HSE06 with spin-orbit coupling predicts that ScPS [Pnma, no. 62] has a SOC-induced band gap narrowing (HSE06) of 0.00 eV.
Quantum ESPRESSO (PBE) gives 20 µm of 2H-SiC, doped to 4e15 cm⁻³ a breakdown voltage of 1650 V, a peak electric field at breakdown of 1.53 MV/cm and a field for an electron ionization rate of 10⁴ cm⁻¹ of 1.75 MV/cm.
DFT (PBE) predicts that LaAuBi [P63/mmc, no. 194] has a ΔE_f of -0.71 eV atom⁻¹.
Our DFT code (r2SCAN) predicts that CuGaSe2–CuGaS2 alloy (40% CuGaS2) doped with Be to 10^17.5 cm⁻³ and grown at 950 °C at anion share 1 and copper share 0.8 has a log₁₀(solubility/cm⁻³) of 21.01.
Our DFT code (r2SCAN) gives MoS2, doped with 10^20.3 cm⁻³ Nb, grown at 700 °C with anion share 0.85 (remark: in holes, at the solubility limit) a common logarithm of the doping limit per cubic centimetre of 20.63.
r2SCAN with spin-orbit coupling gives rubidium tetrachloroplatinate(II) [P4/mmm, no. 123] a r2SCAN spin splitting at the valence band maximum of 0.000 meV, a Rashba spin-orbit coupling strength at the top of the valence band in r2SCAN of 0.00 eV Å, a conduction-band-edge spin splitting calculated with r²SCAN of 0.000 meV, an α_R (CBM, r2SCAN) of 0.00 eV Å and a valley splitting Δ_v of the valence band edge at the r²SCAN level of 0.000 meV.
r2SCAN meta-GGA gives EuAl2Ge2 [P-3m1] a ΔE_f of -0.51 eV atom⁻¹.
Our DFT code (PBEsol) gives Si: the Si(001) surface with 2 P, 1 Si and 1 H added, structure ff542f an energy difference ΔE with respect to the starting configuration of -2.02 eV.
VASP (RPBE) gives Pt3Pd/Rh/Pd(111) (ε = −2%) a center of the d band of -2.24 eV, a minimum exchange energy with the second layer of 0.17 eV, an OH adsorption energy minus the scaling prediction of 0.13 eV, an overpotential for ORR of 0.662 V and a HER overpotential of 0.14 V.
DFT (PBEsol) predicts that the anion-first AlIn3P4/AlGa3As2Sb2 interface with AlGa3As2Sb2 under −0.5% strain has a magnitude of the barrier-layer strain ε_b of 1.53 %.
HSE06 hybrid DFT predicts that GaRhCl6 [P4332, no. 212] has a calculated smallest direct gap of 3.78 eV.
a learned potential, on a structure that the potential relaxed and DFT didn't predicts that Ba3BiO [Pm-3m, no. 221] has a mean atomic volume of the structure optimised with a machine-learned potential and not with DFT of 31.19 Å³ per atom, a formation energy from a machine-learning potential on its own relaxed structure without DFT relaxation of -1.697 eV atom⁻¹ and a ML-potential decomposition energy (negative if stable, structure relaxed by the potential and not by DFT) of 53 meV/atom.
r2SCAN meta-GGA predicts that the ZrSiSb (001) surface [P4/nmm, no. 129] has a r²SCAN barrier height E_b for dissociative chemisorption of gaseous H2 of 0.93 eV, an energy of the H2 dissociation transition state with the r2SCAN functional of 0.93 eV and an adsorption energy ΔE_ads of H2 dissociated into neighboring fragments, calculated with r2SCAN of -0.09 eV.
In experiments on Li3N (P6/mmm), the volume is 11.36 Å³/atom (diffraction). r2SCAN+rVV10 predicts that beta-trilithium nitride (no spin) has a cell volume per atom of 8.4 Å³ per atom.
HSE (33% exact exchange) defect energies in mass action gives ZnTe containing 10^16.7 Cu atoms/cm³, grown at 925 °C and anion richness 0.79 (0 = anion-poor, 1 = anion-rich) a log10 of the free hole concentration p in cm⁻³ of 17.53, a log₁₀(solubility/cm⁻³) of 21.31 and a thermodynamic supersaturation of -1.43 eV.
r2SCAN meta-GGA predicts that the CrIr (101) surface [Pmma, no. 51] (no spin) has a surface energy γ of 3.02 J m⁻².